DFT results

elemental phosphorus (P) (space group R-3m, No. 166), under 4 GPa; r²SCAN+D3(BJ); calculated energy gap 1.01 eV; vs expt.: P (black phosphorus, Cmce) at ambient pressure: band gap 0.36 eV (powder, microwave conductivity)
ordered Ba2BO3Br0.5Cl0.5 (space group P3m1, No. 156); r²SCAN; average volume per atom 20.5 A^3/atom
MoTi2Zn3 (space group P4/mmm, No. 123); r²SCAN; ρ 7.231 g cm⁻³; mean nearest-neighbour distance 2.709 Å; length of lattice vector a 2.709 Å; c 12.14 Å; mean distance between the molybdenum site and the 12 closest atoms 2.758 Å
LiRuF6 (space group P312), +3% biaxial strain in the (11-20) plane; r²SCAN+D3(BJ); average volume per atom 12.1 A^3/atom
RbTaF6 (space group Fm-3m), +2% uniaxial strain along [001], other dimensions held; r²SCAN; static dielectric constant ε0 3.5
FeNi2HgN (space group P4/mmm); PBEsol; formation energy from the elements -0.07 eV per atom
SrMg2Si2 (space group I4/mmm), on the lattice of BaMg2Si2; r²SCAN; N(E) within ~0.2 eV of EF 0.205 states/eV per atom; ωp (basal plane) 2.417 eV; unscreened plasma frequency along c 2.590 eV; ρ0λ within the basal plane 45.76 10⁻¹⁶ Ω m²
AlInScY (space group F-43m, No. 216); LDA; average volume per atom 21.5 A^3/atom
Be4NaSb3 (space group R-3m, No. 166); PET-OMat-S (machine-learned potential); C44 9.87 GPa; Poisson's ratio (Hill) 0.322; polycrystalline longitudinal sound velocity 3.802 km s⁻¹; transverse wave speed cT in a polycrystalline solid 1.948 km s⁻¹; θD from the mean sound velocity 237.5 K
O8PtS2 (space group C2/m, No. 12); r²SCAN+D3(BJ) (remark: doubtful: it relaxed to a cell whose proportions differ from the given one's by over 8%); mh* (harmonic average over directions) 4.680 mₑ
ZrAgIn (space group Cmcm); r²SCAN+SOC; average volume per atom 20.4 A^3/atom
C2NRe9 (space group P-62m, No. 189); r²SCAN+rVV10 (remark: doubtful: it includes the strain energy of another functional's geometry); mixing enthalpy with respect to P-6m2 Re3N and P-6m2 Re3C -7.843 meV/atom
O8SiZr3 (space group I-42m, No. 121); r²SCAN; formation energy from the elements -3.54 eV per atom
AsCu3S4 (space group P-43m, No. 215), +2.4% equibiaxial strain in (001); r²SCAN; average volume per atom 18.5 A^3/atom; vs expt.: unstrained AsCu3S4 (Pmn21): volume 18.46 Å³/atom (diffraction)
Al6As5Sb (space group P-4m2, No. 115); PET-OMAD-S (machine-learned potential); Hill shear modulus 34.29 GPa; VRH-averaged elastic modulus E 87.14 GPa; C11 114.5 GPa; C12 26.96 GPa; C13 48.26 GPa; C33 94.39 GPa
B2 calcia; SCAN; average volume per atom 12.2 A^3/atom; vs expt.: CaO (Fm-3m): volume 13.94 Å³/atom (298 K, diffraction)
NbO5V (space group P4/nmm, No. 129), under 6 GPa; B1WC; calculated direct band gap 3.075 eV
AgSnZr2 (space group I4/mmm, No. 139); HSE06; frequency of the lowest Γ-point optical mode (negative values denote imaginary frequencies) 105.9 cm⁻¹
N6PTaZn4 (space group Cm, No. 8); mBJ; calculated direct band gap 3.514 eV
ordered Zn2Sn0.5Si0.5O4 (space group I-4, No. 82); LDA; effective mass of electrons 0.26 mₑ
α-Ti (space group P63/mmc); MEAM (force field) (remark: without LO-TO splitting); top zone-centre optical mode 257 cm⁻¹
CoPd2Pt2 (space group I4mm, No. 107), keeping the CoPt2Ni2 lattice; PBEsol; N(E) within ~0.2 eV of EF 1.274 states/eV per atom; spin polarisation near the Fermi level -9.35 %; highest spin moment of any atom 1.777 Bohr magnetons
I6K2ScTl (space group R3, No. 146); PET-OMAD-S (machine-learned potential); Hill shear modulus 3.88 GPa; VRH-averaged elastic modulus E 10.51 GPa; C11 20.89 GPa; C12 12.67 GPa; C13 10.74 GPa; C33 10.60 GPa
S2Se2TaW (space group P3m1, No. 156), +1% equibiaxial strain in (0001); rVV10; N(E) within ~0.2 eV of EF 0.470 states/eV per atom; strain-induced change in total energy 2.795 meV/atom; mean in-plane stress σ∥ (positive = tensile) 2.163 GPa
CuPd2 (space group I4/mmm, No. 139); revTPSS; N(E) within ~0.2 eV of EF 1.240 states/eV per atom; ⟨vF⟩ 3.071 10⁵ m/s
Al3BN3Sb (space group P3m1, No. 156); r²SCAN; ρ 4.081 g cm⁻³; mean nearest-neighbour distance 1.896 Å; length of lattice vector a 2.969 Å; c 13.62 Å; mean distance between the nitrogen site and the 4 closest atoms 1.838 Å
AlBiO3 (space group C2/m), +1% biaxial strain in the (001) plane; evGW0@r²SCAN; calculated direct band gap 4.771 eV
CdNi2Sr (space group R-3m, No. 166); PBEsol; N(E) within ~0.2 eV of EF 0.577 states/eV per atom; Hill shear modulus 25.59 GPa; VRH-averaged elastic modulus E 67.53 GPa; C11 146.2 GPa; C12 80.29 GPa; C13 18.59 GPa
ISbSr2 (space group R-3m, No. 166); SCAN+rVV10; average volume per atom 39.5 A^3/atom
ordered CdS0.2Se0.6Te0.2 (space group R3m, No. 160); HSE06; calculated direct band gap 0.826 eV
Ga4PAs3 (space group P-4m2); PBEsol; formation energy from the elements -0.33 eV per atom
La2N3Zr (space group P-3m1, No. 164); PET-OMAD-S (machine-learned potential) (remark: without LO-TO splitting); top zone-centre optical mode 490 cm⁻¹